Br1 Co1 Te1 (R3m, #160)
functional: HISS
computed band gap: 1.76 eV

Fe1 Sc1 Zr2 (Pnma, #62), (110) surface plane, 7.7 Å film
functional: DFT-LDA
remark: doubtful: it includes the strain energy of another functional's geometry
surface energy: 1.89 J/m2

Ir5Ge7 (I4mm)
functional: SG4
density of states within about 0.4 eV of the Fermi level: 0.391 states/eV per atom

Hf2 O8 Ti1 V1 (Imm2, #44)
functional: r²SCAN
density: 7.163 g/cm³
mean distance to the nearest neighbour: 1.959 Å
lattice constant a: 6.606 Å
lattice constant b: 6.641 Å
lattice constant c: 6.169 Å
mean distance from V to its 6 nearest neighbours: 1.960 Å

Co3 Ru2 (Immm, #71)
functional: HISS
computed band gap: 0.00 eV

Ir1 O7 Sc3 (C222_1, #20)
functional: GGA-PBEsol
remark: not the ground state
density of states within about 0.4 eV of the Fermi level: 0.390 states/eV per atom
spin polarisation near the Fermi level: -13.34 %
largest spin moment on one atom: 0.764 μB

Co5 Ni1 Rh1 (R3m, #160)
functional: r²SCAN
net magnetic moment: 1.53 μB/atom

BaAgAl3 (I4mm), neutral Ba vacancy, 25-atom cell, from the pure elements
functional: r2SCAN+SOC
formation energy: 3.42 eV

Pu3Al (P4mm), Ga substituting for Al, 1 in 8
functional: GGA-PBEsol
density of states within about 0.4 eV of the Fermi level: 2.467 states/eV per atom
net spin moment of the cell: 0.050 μB
largest spin moment on one atom: 3.617 μB

Co1 Ga4 Ir1 Sc2 (Amm2, #38), (010) surface plane, 10.2 Å film
functional: HSE
density of states within about 0.2 eV of the Fermi level: 0.553 states/eV per atom

C1 N3 Zr4 (P4/mmm, #123), B_C, 1 in 4
functional: r2SCAN+D3(BJ)
substitution energy: 0.94 eV

Cu3 O8 V2 (P-1, #2), Zr_V, 1 in 4
functional: GGA-PBEsol
remark: doubtful: two programs disagree under PBEsol
spin polarisation near the Fermi level: -14.45 %
net spin moment of the cell: 3.045 μB

Pt1 Rh4 Ti5 (P4/mmm, #123), (101) surface plane, 5.7 Å film
functional: r2SCAN+SOC
work function: 4.12 eV

SnSe (P21/m), sheet, 4 layers
functional: EV93
remark: doubtful: the cells may differ in a second way, such as a distortion that only some of them made, so their differences needn't come from the stated change
electron affinity: 3.00 eV
expt.: SnSe (orthorhombic (GeS-type, Pnma)): electron affinity = 4.03 eV ((100) face, photoemission plus optical absorption)

Bi1 In1 Se3 (Pnma, #62), (100) surface plane, 4.9 Å film
functional: GGA-PBEsol
ionization energy: 5.54 eV

La2NiO4 (Cmce), Pb substituting for La, 12.5% Pb
functional: HSE
remark: doubtful
net spin moment of the cell: 7 μB
largest spin moment on one atom: 1.588 μB

Ga1 In4 N6 Sc1 (P3, #143), Pb_In (site 1 of 2), 1 in 12
functional: HSE
computed widest gap near the Fermi level: 1.395 eV
computed gap between filled and empty levels: 0.000 eV

Cu2 Hf2 Pd1 (P4/mbm, #127), (100) surface plane, 13.6 Å film
functional: HSE
work function: 3.68 eV

Ba1 Cr1 Cu1 Te3 (P2_1/m, #11), (010) surface plane, 10.5 Å film
functional: MS1
largest spin moment on one atom: 3.314 μB

ilmenite-type MgTiO3, Mn_Mg, 1 in 8
functional: HSE
remark: doubtful: it includes the strain energy of another functional's geometry
substitution energy: 1.83 eV

thortveitite-type Y2Si2O7, Mo_Y, 1 in 6
functional: GGA-PBEsol
remark: doubtful: two programs disagree under PBEsol
largest spin moment on one atom: 1.889 μB

Ba1 Cu2 La2 S6 Sr1 (Amm2, #38)
functional: DFT-LDA
remark: doubtful: it includes the strain energy of another functional's geometry
energy of mixing from BaLaCuS3 and SrLaCuS3 in the Cmcm structure: 4.237 meV/atom

Pd3Ag4 (Immm), (100) surface, 5.6 Å film
functional: r2SCAN+D3(BJ)-ATM
remark: doubtful
density of states within about 0.2 eV of the Fermi level: 0.475 states/eV per atom

La2Ir4ZnGe3 (P-4m2)
functional: r²SCAN
lattice constant a: 4.244 Å
lattice constant c: 10.34 Å